DFT (r2SCAN) gives nisbite (nickel diantimonide) ((010) biaxial strain, ε = +1.6%) a density of states within about 0.2 eV of the Fermi energy of 0.389 states/eV per atom, an elastic strain energy of 6.713 meV/atom and an average in-plane stress (tensile positive) of 3.030 GPa.

DFT (PBE) gives marcasite-type ruthenium diarsenide ((001) biaxial strain, ε = +1%) a volume of 17.4 Å³/atom. In the lab, unstrained RuAs2 (Pnnm) shows a volume of 16.61 Å³/atom (diffraction).

DFT (PBEsol) predicts that WSiGe (space group P3₂12, trigonal) has a G_H of 130.3 GPa, a Young's modulus (Voigt–Reuss–Hill average) of 324.2 GPa, an elastic stiffness constant C11 of 379.6 GPa, an elastic stiffness constant C12 of 86.05 GPa, an elastic stiffness constant C13 of 143.6 GPa and an elastic stiffness constant C33 of 404.0 GPa.

MACE-MPA-0 (machine-learned potential) gives TiSiC₂ (space group P-4m2, tetragonal) a ΔE_f of 0.00 eV per atom.

DFT (PBEsol) gives pyrite-type CdS2 (space group Pa-3) a lattice parameter along the a axis of 6.289 Å, a density ρ of 4.714 g/cm^3 and a ⟨d_NN⟩ of 2.278 Å. Experiment gives it a = 6.303 Å (pyrite).

DFT (PBEsol) gives strontium metaplumbate (space group I4/mcm, tetragonal) a ΔE_f of -1.80 eV per atom. In the lab, SrPbO3 (Pnma) shows a formation enthalpy of -949.4 kJ/mol (powder, 298.15 K, isoperibol solution calorimetry in 6M HCl).

PBE+D3(BJ) predicts that 1T-platinum(IV) selenide ((0001) biaxial strain, ε = -1.5%) has a volume of 19.6 Å³/atom. Experimentally, unstrained PtSe2 (P-3m1) has a volume of 20.18 Å³/atom (diffraction).

rev-vdW-DF2 predicts that NbMoCN (space group P4/mmm, tetragonal) (remark: doubtful: it includes the strain energy of another functional's geometry) has a ΔE_f of -0.47 eV per atom.

DFT (LDA) gives MnFe2Au (space group Pmm2) (remark: not the ground state) a density of states within about 0.2 eV of the Fermi energy of 0.970 states/eV per atom, a mean Fermi velocity ⟨v_F⟩ of 2.570 10⁵ m/s, a spin polarization near the Fermi level of -43.88 % and a largest local magnetic moment (spin contribution) of 3.409 μ_B.

DFT (PBE) gives ordered W₀.₅Mo₀.₅O₃ (space group P4/mmm, tetragonal) (remark: doubtful: it includes the strain energy of another functional's geometry) a ΔE_f of -1.99 eV per atom.

optB88-vdW predicts that WTiHfSi₆ (space group P2, monoclinic) has a density of states within about 0.2 eV of the Fermi energy of 0.253 states/eV per atom.

DFT (LDA) predicts that GaMn (space group Pm-3m, cubic) (remark: not the ground state) has a magnetic moment of 0.00 μB/atom.